Simulation summary

r2SCAN+D4 gives cubic perovskite TlMnCl3 (Pm-3m) an effective isotropic shear modulus μ of 20.4 GPa, an E (polycrystalline average) of 52.4 GPa, an isotropic Poisson's ratio of 0.284, an elastic constant C11 of 71.0 GPa, an elastic constant C12 of 25.2 GPa and an elastic constant C13 of 25.2 GPa. BLYP predicts that rock-salt KI has an effective isotropic shear modulus μ of 5.30 GPa, an E (polycrystalline average) of 13.3 GPa, an isotropic Poisson's ratio of 0.258, an elastic constant C11 of 19.6 GPa, an elastic constant C12 of 3.9 GPa and an elastic constant C13 of 3.9 GPa. When it is measured, the shear modulus is 5.8 GPa (polycrystal, 298 K), the Young's modulus is 14 GPa, the Poisson's ratio is 0.29 (polycrystal, 298 K), the C11 is 27.71 GPa (NaCl type, single crystal, 298 K, adiabatic) and the C12 is 4.3 GPa (adiabatic). r2SCAN+rVV10 gives CaGeO3 perovskite (Pnma) an effective isotropic shear modulus μ of 118 GPa, an E (polycrystalline average) of 297 GPa, an isotropic Poisson's ratio of 0.258, an elastic constant C11 of 348 GPa, an elastic constant C12 of 130 GPa and an elastic constant C13 of 117 GPa. Experimentally, it has a shear modulus of 109 GPa (perovskite, isotropic aggregate value). DFT-LDA predicts that CaF2 (Fm-3m) has an effective isotropic shear modulus μ of 47.3 GPa, an E (polycrystalline average) of 123 GPa, an isotropic Poisson's ratio of 0.298, an elastic constant C11 of 186 GPa, an elastic constant C12 of 59.1 GPa and an elastic constant C13 of 59.1 GPa. As measured, it has a shear modulus of 42.5 GPa (fluorite), a Young's modulus of 96 GPa, a Poisson's ratio of 0.28 (polycrystal, hot forged), a C11 of 165 GPa (fluorite, single crystal, 298 K) and a C12 of 44.8 GPa (single crystal). r²SCAN gives pyrite-type PtSb2 an effective isotropic shear modulus μ of 70.5 GPa, an E (polycrystalline average) of 176 GPa, an isotropic Poisson's ratio of 0.250, an elastic constant C11 of 245 GPa, an elastic constant C12 of 53.8 GPa and an elastic constant C13 of 53.8 GPa. When it is measured, the C11 is 260 GPa (pyrite, single crystal, 298 K, ultrasonic pulse-echo) and the C12 is 68 GPa (pyrite, single crystal, 298 K, ultrasonic pulse-echo). AM05 gives Pt (Fm-3m) an effective isotropic shear modulus μ of 65.7 GPa, an E (polycrystalline average) of 183 GPa, an isotropic Poisson's ratio of 0.395, an elastic constant C11 of 360 GPa, an elastic constant C12 of 256 GPa and an elastic constant C13 of 256 GPa. When Pt (Fm-3m) is measured, the shear modulus is 61 GPa (polycrystal, 291 K, pure, cast), the Young's modulus is 168 GPa (isotropic), the Poisson's ratio is 0.39, the C11 is 346.7 GPa (single crystal, 300 K) and the C12 is 250.7 GPa (single crystal, 300 K). r2SCAN+D4 predicts that chalcopyrite CuInSe2 has an effective isotropic shear modulus μ of 23.3 GPa, an E (polycrystalline average) of 62.3 GPa, an isotropic Poisson's ratio of 0.337, an elastic constant C11 of 81.4 GPa, an elastic constant C12 of 54.3 GPa and an elastic constant C13 of 54.5 GPa. Measurements on it find a shear modulus of 21.81 GPa (polycrystal, 295 K, from pulse-echo speeds of sound), a Young's modulus of 68.8 GPa (chalcopyrite, ultrasound) and a Poisson's ratio of 0.35 (polycrystal, 295 K, from pulse-echo speeds of sound). GGA-PBEsol predicts that α-Ge has an effective isotropic shear modulus μ of 48.5 GPa, an E (polycrystalline average) of 117 GPa, an isotropic Poisson's ratio of 0.210, an elastic constant C11 of 115 GPa, an elastic constant C12 of 43.9 GPa and an elastic constant C13 of 43.9 GPa. Experiment gives it a shear modulus of 54.5 GPa (isotropic aggregate from single-crystal elastic constants), a Young's modulus of 132 GPa, a Poisson's ratio of 0.28, a C11 of 131.5 GPa (298 K) and a C12 of 48.3 GPa (single crystal, 298 K). BEEF-vdW predicts that chalcopyrite AgGaSe2 (I-42d) has an effective isotropic shear modulus μ of 15.2 GPa, an E (polycrystalline average) of 41.0 GPa, an isotropic Poisson's ratio of 0.348, an elastic constant C11 of 61.0 GPa, an elastic constant C12 of 37.8 GPa and an elastic constant C13 of 38.3 GPa. When it is measured, the C11 is 80.1 GPa (inelastic neutron scattering), the C12 is 51.6 GPa (inelastic neutron scattering) and the C13 is 52.6 GPa (inelastic neutron scattering). vdW-DF-cx gives B1 SrO an effective isotropic shear modulus μ of 59.6 GPa, an E (polycrystalline average) of 147 GPa, an isotropic Poisson's ratio of 0.236, an elastic constant C11 of 188 GPa, an elastic constant C12 of 45.8 GPa and an elastic constant C13 of 45.8 GPa. Experiment gives it a shear modulus of 58.1 GPa (298 K), a Young's modulus of 143 GPa (cubic, polycrystal, 293 K, isotropic average from single-crystal data), a Poisson's ratio of 0.235 (isotropic average of measured elastic constants), a C11 of 160.1 GPa (rock salt, single crystal) and a C12 of 43.5 GPa (rock salt, single crystal). BLYP predicts that rutile NiF2 (P42/mnm) has an effective isotropic shear modulus μ of 40.6 GPa, an E (polycrystalline average) of 107 GPa, an isotropic Poisson's ratio of 0.324, an elastic constant C11 of 126 GPa, an elastic constant C12 of 88.8 GPa and an elastic constant C13 of 75.9 GPa. Experiment gives it a shear modulus of 45.9 GPa (rutile, 300 K, Hill average from single-crystal elastic constants, ultrasonic pulse), a Poisson's ratio of 0.331 (rutile, 300 K, Hill average from single-crystal elastic constants, ultrasonic pulse), a C11 of 145 GPa (300 K, ultrasonic pulse superposition), a C12 of 110.4 GPa (300 K, ultrasonic pulse superposition) and a C13 of 90.9 GPa (300 K, ultrasonic pulse superposition). r2SCAN+D4 gives CoPt3 (Pm-3m) an effective isotropic shear modulus μ of 99.7 GPa, an E (polycrystalline average) of 264 GPa, an isotropic Poisson's ratio of 0.324, an elastic constant C11 of 348 GPa, an elastic constant C12 of 201 GPa and an elastic constant C13 of 201 GPa. Experimentally, it has a C11 of 297 GPa (L12 ordered (Cu3Au type), single crystal, 300 K, inelastic neutron scattering). r²SCAN gives forsterite (Mg2SiO4) an effective isotropic shear modulus μ of 85.4 GPa, an E (polycrystalline average) of 211 GPa, an elastic constant C11 of 210 GPa, an elastic constant C12 of 74.6 GPa, an elastic constant C13 of 70.3 GPa and an elastic constant C33 of 340 GPa. Experiment gives Mg2SiO4 (Pnma) a shear modulus of 81.1 GPa (295 K, Voigt-Reuss-Hill average of measured elastic constants) and a Young's modulus of 198 GPa (296 K, from the bulk modulus and Poisson's ratio measured by Chung). r2SCAN+rVV10 predicts that hexagonal Be (P63/mmc) has an effective isotropic shear modulus μ of 168 GPa, an E (polycrystalline average) of 348 GPa, an isotropic Poisson's ratio of 0.0367, an elastic constant C11 of 331 GPa, an elastic constant C12 of 27.5 GPa and an elastic constant C13 of 2.7 GPa. Experiment gives Be (P63/mmc) a shear modulus of 150 GPa (polycrystal), a Young's modulus of 303 GPa (298 K), a Poisson's ratio of 0.05 (hexagonal), a C11 of 292 GPa (hexagonal, single crystal, 298 K, adiabatic), a C12 of 26.7 GPa (single crystal, 298 K, adiabatic) and a C13 of 14 GPa (single crystal, 300 K). optB88-vdW gives monoclinic MnB4 (P21/c) an effective isotropic shear modulus μ of 232 GPa, an E (polycrystalline average) of 539 GPa, an isotropic Poisson's ratio of 0.160, an elastic constant C11 of 507 GPa, an elastic constant C12 of 85.3 GPa and an elastic constant C13 of 94.9 GPa. optB88-vdW predicts that NaMnF3 (Pnma) has an effective isotropic shear modulus μ of 26.3 GPa, an E (polycrystalline average) of 69.6 GPa, an isotropic Poisson's ratio of 0.323, an elastic constant C11 of 119 GPa, an elastic constant C12 of 46.1 GPa and an elastic constant C13 of 54.3 GPa. optB88-vdW predicts that CsCl-type NH4Cl (P-43m) has an effective isotropic shear modulus μ of 15.2 GPa, an E (polycrystalline average) of 38.5 GPa, an isotropic Poisson's ratio of 0.268, an elastic constant C11 of 48.4 GPa, an elastic constant C12 of 17.2 GPa and an elastic constant C13 of 17.2 GPa. B3LYP gives orthorhombic Ba4Ru3O10 (Cmce) an effective isotropic shear modulus μ of 43.9 GPa, an E (polycrystalline average) of 115 GPa, an isotropic Poisson's ratio of 0.307, an elastic constant C11 of 173 GPa, an elastic constant C12 of 72.1 GPa and an elastic constant C13 of 60.0 GPa. r²SCAN predicts that hcp Ho (P63/mmc) has an effective isotropic shear modulus μ of 30.6 GPa, an E (polycrystalline average) of 74.5 GPa, an isotropic Poisson's ratio of 0.216, an elastic constant C11 of 87.7 GPa, an elastic constant C12 of 30.1 GPa and an elastic constant C13 of 17.6 GPa. In the lab, Ho (P63/mmc) shows a shear modulus of 26.7 GPa (hcp), a Young's modulus of 64.8 GPa (hexagonal), a Poisson's ratio of 0.26 (hcp), a C11 of 76.2 GPa (hcp, single crystal, 300 K), a C12 of 25.6 GPa (hexagonal, single crystal, 298 K) and a C13 of 21 GPa (295 K, measured values compiled by Hearmon). r2SCANh predicts that trigonal Ca(OH)2 (P-3m1) has an effective isotropic shear modulus μ of 22.8 GPa, an E (polycrystalline average) of 56.8 GPa, an isotropic Poisson's ratio of 0.246, an elastic constant C11 of 110 GPa, an elastic constant C12 of 35.0 GPa and an elastic constant C13 of 11.4 GPa. As measured, it has a shear modulus of 20.9 GPa (single crystal, Brillouin scattering), a Young's modulus of 52.2 GPa (single crystal, Brillouin scattering), a Poisson's ratio of 0.225 (portlandite, polycrystal average from single-crystal elastic constants, Brillouin spectroscopy), a C11 of 102.8 GPa (single crystal, Brillouin scattering), a C12 of 36.18 GPa (portlandite) and a C13 of 8.4 GPa (portlandite, single crystal, Brillouin spectroscopy). r2SCAN+D4 gives MnSiO3 clinopyroxene an effective isotropic shear modulus μ of 47.9 GPa, an E (polycrystalline average) of 120 GPa, an isotropic Poisson's ratio of 0.253, an elastic constant C11 of 201 GPa, an elastic constant C12 of 88.5 GPa and an elastic constant C13 of 74.2 GPa. revTPSS gives hexagonal ZnS an effective isotropic shear modulus μ of 30.7 GPa, an E (polycrystalline average) of 80.7 GPa, an isotropic Poisson's ratio of 0.314, an elastic constant C11 of 115 GPa, an elastic constant C12 of 55.3 GPa and an elastic constant C13 of 43.7 GPa. Experimentally, it has a shear modulus of 33.3 GPa (single crystal), a Young's modulus of 87.3 GPa (single crystal), a Poisson's ratio of 0.31 (single crystal), a C11 of 131.2 GPa, a C12 of 66.3 GPa and a C13 of 50.9 GPa. rVV10 gives AlO(OH) (Pmn21) an effective isotropic shear modulus μ of 127 GPa, an E (polycrystalline average) of 299 GPa, an isotropic Poisson's ratio of 0.177, an elastic constant C11 of 392 GPa, an elastic constant C12 of 70.9 GPa and an elastic constant C13 of 99.7 GPa. Experimentally, AlO(OH) (Pmn21) has a shear modulus of 145.2 GPa (single crystal, Brillouin scattering). vdW-DF2 predicts that cubic NaClO3 (P213) has an effective isotropic shear modulus μ of 16.2 GPa, an E (polycrystalline average) of 41.2 GPa, an isotropic Poisson's ratio of 0.275, an elastic constant C11 of 58.1 GPa, an elastic constant C12 of 16.8 GPa and an elastic constant C13 of 16.8 GPa. As measured, it has a shear modulus of 13.8 GPa (cubic, 298 K, Hill average of single-crystal constants, ultrasonic pulse), a Poisson's ratio of 0.277 (cubic, 298 K, Hill average of single-crystal constants, resonance), a C11 of 49.9 GPa (single crystal, 293 K, ultrasonic) and a C12 of 13.9 GPa (single crystal, 299 K).